DFT results

crystal & symmetry & case & theory & result & measured \\
\hline
Au2GaSi2 & R-3m & no spin & r2SCAN meta-GGA & V/N 19.1 Å³ per atom & - \\
ScHfPt6 & P4/mmm & - & the RPA on formation and cohesion (on r2SCAN's orbitals) & RPA cohesive energy 6.60 eV atom⁻¹; RPA formation energy -1.13 eV atom⁻¹ & - \\
MnFeF6 & C2/c & - & HSE06 hybrid DFT & magnetic moment per atom 0.00 Bohr magnetons per atom & - \\
RuCu & P2/m & - & r2SCAN meta-GGA & V/N 12.6 Å³ per atom & - \\
SrNdMnRuO$_{6}$ & P2$_{1}$ & - & r2SCAN+U & formation energy from the elements -2.48 eV atom⁻¹ & - \\
Mn$_{2}$F$_{5}$ & C2/c & - & r2SCAN+U+rVV10 & highest magnetic moment on any atom 4.16 Bohr magnetons; magnetization 0.00 T; ferromagnetic stabilization energy relative to the lowest competing magnetic order -6 meV per magnetic atom & - \\
MnFe$_{4}$N$_{5}$ & I-4 & double counting: fixed, bands: r2scan, kelvin: 600 & r2SCAN+DMFT at 600 K with a fixed double counting & minimum of the magnetic-ion character at the VBM and at the CBM (DMFT, 0 if gapless or if the gap is set by a wide band) 0.00 % & - \\
Fe$_{6}$C & C2/m & - & r2SCAN meta-GGA & highest magnetic moment on any atom 2.54 Bohr magnetons; magnetization 2.29 T; absolute DOS spin polarization at E$_{F}$ 10 %; ferromagnetic stabilization energy relative to the lowest competing magnetic order 37 meV per magnetic atom & - \\
lead titanate & Pbcm & - & r2SCAN meta-GGA & magnetic moment per atom 0.00 Bohr magnetons per atom & - \\
Ca$_{2}$PdZrO$_{6}$ & P2$_{1}$/m & - & r2SCAN meta-GGA & computed direct band gap 0.98 eV & - \\
Na2Mg3Pb2 & R-3m & - & r2SCAN meta-GGA & computed E$_{gap}$ 0.00 eV & - \\
In$_{2}$V$_{2}$Te$_{5}$ & P6$_{3}$/mmc & - & r2SCAN+rVV10 & formation energy from the elements -0.52 eV atom⁻¹ & - \\
γ-CuI & F-43m & - & r2SCAN, harmonic & lowest zone-centre optical mode frequency calculated with r2SCAN (negative if imaginary) 130 1/cm; largest vibrational wavenumber at the Brillouin-zone centre (r2SCAN, LO shift omitted) 130 1/cm; lowest wavenumber of the cell-doubling phonons calculated with r2SCAN (negative if imaginary) 37 1/cm; frequency of the most unstable phonon mode from r2SCAN (negative, or 0 if all modes are stable) 0 1/cm; highest lattice vibrational frequency from the r2SCAN meta-GGA 148 1/cm; avg. phonon freq. (DFT, r2SCAN) 101 1/cm & highest zone-centre phonon = 133.3 cm⁻¹ (zinc blende (gamma), single crystal, 10 K, first-order Raman scattering) \\
CuOsO$_{3}$ & I4$_{1}$22 & - & r2SCAN+U & crystallographic density D$_{x}$ 7.80 g/cm^3; energy above the convex hull of competing phases 196 meV per atom; DOS at the Fermi level 0.05 per eV per atom & - \\
C21N & P-1 & - & r2SCAN meta-GGA & computed E$_{gap}$ 0.15 eV & - \\
CuCo2Se3 & C2/m & - & r2SCAN+rVV10 & crystallographic density D$_{x}$ 7.23 g/cm^3; energy above the convex hull of competing phases 79 meV per atom; energy of cohesion 3.95 eV atom⁻¹; DOS at the Fermi level 0.33 per eV per atom & - \\
Mn$_{4}$NH$_{3}$ & Pm-3m & double counting: fixed, bands: pbesol, kelvin: 600 & PBEsol+DMFT at 600 K with no U on the anions and a fixed double counting & minimum of the magnetic-ion character at the VBM and at the CBM (DMFT, 0 if gapless or if the gap is set by a wide band) 0.00 % & - \\
(103)-oriented Ti$_{2}$V$_{3}$H surface & I-4m2 & - & r2SCAN meta-GGA & surface energy 2.07 J m-2 & - \\
Re3MnC & P63mc & - & r2SCAN meta-GGA & crystallographic density D$_{x}$ 16.28 g/cm^3; energy above the convex hull of competing phases 120 meV per atom; energy of cohesion 6.63 eV atom⁻¹; DOS at the Fermi level 0.59 per eV per atom & - \\
Sr$_{2}$RuO$_{5}$ & C2/c & - & HSE06 hybrid DFT & highest magnetic moment on any atom 0.96 Bohr magnetons; magnetization 0.00 T; ferromagnetic stabilization energy relative to the lowest competing magnetic order -6 meV per magnetic atom & - \\
zinc-blende AlP & F-43m & - & r2SCANh & computed direct band gap 4.44 eV; crystallographic density D$_{x}$ 2.35 g/cm^3 & smallest direct gap = 3.56 eV (300 K), density = 2.38 g/cm³ (zincblende) \\
Li$_{7}$MgMn$_{6}$S$_{7}$Br$_{7}$ & P3 & - & r2SCAN+U+rVV10 & stabilisation energy of spiral magnetic order with respect to the lowest-energy collinear order 2.8 meV per magnetic atom; spin-spiral twist rate q 353 ° per nm; real-space periodicity of the spiral magnetic order 10 angstrom; angular deviation δθ from collinearity for the nearest twisted spin pair in the magnetic spiral 89 ° & - \\
Ga$_{2}$RuO$_{5}$ & Pc & - & r2SCAN meta-GGA & crystallographic density D$_{x}$ 6.68 g/cm^3; energy above the convex hull of competing phases 39 meV per atom; energy of cohesion 4.99 eV atom⁻¹ & - \\
(0001)-oriented LuScVFe$_{3}$ surface & P6$_{3}$mc & - & r2SCAN meta-GGA & surface energy 2.04 J m-2 & - \\